At the r2SCAN level, the (0 1 0) surface of iron cobalt germanide Fe5CoGe6 [#10] shows a surface energy per unit area of 1.14 J m⁻². According to r2SCAN, Hf8C5 [R-3m] has a cell volume per atom of 15.2 Å3/atom. Experiment gives LaC2 (I4/mmm) a formation enthalpy of -17 kcal/mol (298 K). At the r2SCAN level, tetragonal lanthanum carbide [#139] shows a formation energy of -0.32 eV/atom. At the r2SCAN+U level, Sc2Ti2O7 [Fd-3m] shows a ρ_calc of 4.19 g cm⁻³ and a formation energy ΔEcp relative to the most competing phases of 84 meV/atom. According to HSE06, the lanthanum tantalum nitride LaTaN3 [#14] has a calculated electronic band gap of 1.43 eV. According to HSEsol, cubic indium monophosphide [#216] has a total magnetic moment per atom of 0.00 μB/atom. According to r2SCAN, olivine-type Mg2S4Si (1 0 0) has a surface energy per unit area of 0.47 J m⁻². At the r2SCAN level, the (1 1 2) surface of iron aluminum germanide Fe6AlGe [#123] shows a surface energy per unit area of 1.91 J m⁻². According to r2SCAN+rVV10, the copper vanadium oxide CuV3O8 [#12] has a calculated electronic band gap of 0.22 eV. According to HSE06, La2CuInW4O16 [P1] has a formation energy of -2.31 eV/atom. At the r2SCAN level, the (1 1 4) surface of hafnium titanium arsenide HfTiAs [#139] shows a work function of 3.70 eV. At the r2SCAN level, cesium fluoborate [#62] shows a modulus of rigidity (G) of 6 GPa and a Young's modulus of 17 GPa. At the r2SCAN level, inverse spinel dizinc stannate (1 0 0) [#95] shows a surface energy per unit area of 1.18 J m⁻². At the r2SCAN+U level, ordered W0.5Mo0.5O2 [#65] shows a ρ_calc of 8.08 g cm⁻³ and a formation energy ΔEcp relative to the most competing phases of -52 meV/atom. At the DD-r2SCANH with spin-orbit coupling level, S2Sc2Te [#71] shows a difference between the lowest direct and fundamental band gaps (E_dir − Eg) in DD-r2SCANH of 0.56 eV. At the the study of a defect (r2SCAN, against HSE06's band edges) level, In on Bi's site in Bi4O4Se3 [Amm2] shows a formation energy of the defect with the Fermi level at mid-gap, under growth conditions that favour it of 0.53 eV and a defect formation energy at mid-gap on the lowest-energy site under the most favorable growth conditions of 0.53 eV. As measured, AlN3SiSr (orthorhombic, Cmc21) has a density of 4.145 g/cm³ (calculated from X-ray cell). According to r2SCAN, AlN3SiSr [#9] has a ρ_calc of 4.19 g cm⁻³, a formation energy ΔEcp relative to the most competing phases of 5 meV/atom and a cohesive energy of 5.53 eV/atom. At the r2SCAN level, intermetallic Er3Au4Al4 [#71] shows a cell volume per atom of 19.6 Å3/atom. At the r2SCAN level, HfNi2Ir [P4/mmm] shows a highest magnetic moment on any atom of 0.28 μB, a volume magnetization μ0M of 0.11 T, a Fermi-level spin polarization magnitude of 58 % and a magnetic energy difference ΔE = E_other − EFM (lowest-energy other order) of 6 meV per magnetic atom. At the r2SCAN level, ordered Hf1.5Zr0.5N [#12] shows a formation energy of -1.36 eV/atom. At the HSE06 level, Sc2CS [R-3m] shows a cell volume per atom of 15.2 Å3/atom. According to r2SCAN, the strontium silver tin sulfide SrAg2SnS4 [#23] has a formation energy of -0.87 eV/atom. At the PBEsol level, the (011) surface of CaTi2SnO6 [Amm2] (remark: may be polar) shows a surface energy per unit area of 0.90 J m⁻². According to r2SCAN, intermetallic MgTa48W16 [#160] (no spin) has a ρ_calc of 17.02 g cm⁻³, a cohesive energy of 7.80 eV/atom and a DOS at EF of 0.943 per eV per atom. According to r2SCAN, the sodium lead nickel oxide Na2PbNiO4 [#10] has a modulus of rigidity (G) of 63 GPa and a Young's modulus of 158 GPa. According to HSE06+D3, Pd4Te3Br4 [P-1] has a calculated Eg^dir of 1.51 eV, a calculated band gap including spin-orbit coupling of 1.35 eV, a ρ_calc of 6.71 g cm⁻³ and a formation energy ΔEcp relative to the most competing phases of 16 meV/atom. At the r2SCAN+rVV10 level, the neutral point defect V(O) in thallium niobium oxide Tl4Nb4O13 [#51] shows a change in net magnetic moment per vacancy of 0.00 μB. In the lab, Pd3P2S8 (P-3m1) shows an optical gap of 2.0 eV (roughly, at 300 K, from a Tauc plot of transmittance, on an exfoliated single crystal). At the HSE06+D3 level, palladium thiophosphate [#164] shows a calculated Eg^dir of 2.83 eV, a calculated band gap including spin-orbit coupling of 2.53 eV, a ρ_calc of 3.74 g cm⁻³ and a formation energy ΔEcp relative to the most competing phases of -15 meV/atom. At the r2SCAN level, the mercury gallium aluminum sulfide HgGaAlS4 [#82] shows a bulk modulus of 43 GPa. When Li2O (Fm-3m) is measured, the density is 2013 kg/m³ (298 K) and the cohesive energy is 1168 kJ/mol (atomization energy of the solid, per formula unit). At the r2SCAN level, alpha-dilithium oxide (no spin) shows a ρ_calc of 2.08 g cm⁻³ and a cohesive energy of 3.98 eV/atom. At the a learned potential, on slabs that it relaxed and DFT didn't level, Ag2HgGeSeS3 [Cm] shows an average surface energy of the equilibrium crystal shape from slabs relaxed with a machine-learned potential rather than DFT of 0.45 J m⁻², an area fraction of the dominant facet family in the Wulff shape (MLIP-relaxed slabs, no DFT relaxation) of 29 %, a flatness of the equilibrium crystal shape from slabs relaxed with a machine-learning potential rather than DFT of 1.074, an equilibrium morphology elongation (slabs optimised with an ML potential, not with DFT) of 1.09 and an ECS sphericity from MLFF-relaxed slabs without DFT relaxation of 0.92. At the r2SCAN+rVV10 level, NaGeSbO5 [C2/c] shows a calculated electronic band gap of 3.02 eV.